| compound | space group | system | functional | remark | result | experimental value |
|---|---|---|---|---|---|---|
| Al2O3 (alumina) | R-3, rhombohedral | (11-20) facet, 9.6 Å thick layer | DFT-PBE | doubtful: it includes the strain energy of another functional's geometry | surface formation energy 1.65 J m-2 | Al2O3 (phase not stated): mean surface energy = 0.905 J/m² (face) |
| CoAsP(100) | P2_1, monoclinic | 15.6 Å thick layer | DFT-PBE | - | mean nearest-neighbour distance 2.259 Å; vertical distance between the film's topmost and bottommost nuclei 13.99 Å; minimum distance between any two atoms 2.172 Å | - |
| Ba2ZrTiO6 | P4mm | - | PBE+U | - | atomic volume 14.3 Å3/atom | - |
| Nb2CAl MAX phase | P63/mmc | neutral Al vacancy, 32-atom cell | DFT-r2SCAN | - | average DOS within approximately ±0.4 eV of the Fermi level 0.430 states/eV per atom | - |
| B2 AlRu(110) | Pm-3m, cubic | 10.5 Å thick layer | DFT-PBE | doubtful: it includes the strain energy of another functional's geometry | surface formation energy 2.20 J m-2 | - |
| AgSbBr4 | P2/m, monoclinic | - | DFT (LDA) | - | calculated width of the largest electronic gap close to EF 1.223 eV; calculated gap between the highest occupied and lowest unoccupied levels 1.223 eV | - |
| Hf2CSi | Imm2 | - | rev-vdW-DF2 | - | average DOS within approximately ±0.2 eV of the Fermi level 0.729 states/eV per atom; Fermi velocity averaged over the Fermi surface 3.294 10⁵ m/s | - |
| GeSi5 | I-4m2, tetragonal | phosphorus atom occupying a silicon lattice site (PSi) (site 1 of 3), 1/25 substitution | SevenNet-0 (machine-learned potential) | - | energy of substitution -0.12 eV | - |
| InGa4AlN6(010) | Cm, monoclinic | 9.8 Å thick layer | DFT-r2SCAN | - | ionization potential (IP) 6.22 eV | - |
| TaNbCN | Pmm2 | - | DFT (LDA) | doubtful: it includes the strain energy of another functional's geometry | formation energy -1.03 eV/atom | - |
| ScGa3O6 | Cm, monoclinic | neutral vacant oxygen site (VO) (next to 1 Ga and 2 Sc), 30-atom host supercell | DFT-PBEsol | - | mean radial shift ⟨Δr⟩ of the defect's first neighbours (negative if inward) -0.215 Å; max. displacement of host atoms 1.197 Å | - |
| monoclinic hafnium oxide | P2_1/c, monoclinic | - | DFT-PBE | - | a 5.164 Å; cell parameter along the b axis 5.208 Å; cell parameter along the c axis 5.346 Å; conventional-cell β 99.65 deg | a = 5.117, b = 5.175, c = 5.291 Å (on the paper's own axes) |
| α-molybdenum disilicide(001) | - | 15.7 Å thick layer | DFT-PBEsol | - | surface formation energy 2.62 J m-2 | - |
| Ru4GeSi3 | R3, rhombohedral | neutral vacant ruthenium site (VRu) (next to 2 Ge, 6 Ru and 5 Si), 32-atom supercell, referenced to the pure elements | PET-OMAD-S (machine-learned potential) | - | E_f 1.13 eV | - |
| BiSbSeTe2 | C2/m, monoclinic | ultrathin sheet, layer count 2 | DFT (LDA) | - | calculated band gap Eg 0.37 eV | - |
| C | - | P substituting for C in a sheet, 3.12% P | DFT-r2SCAN | - | ionization potential (IP) 4.60 eV | - |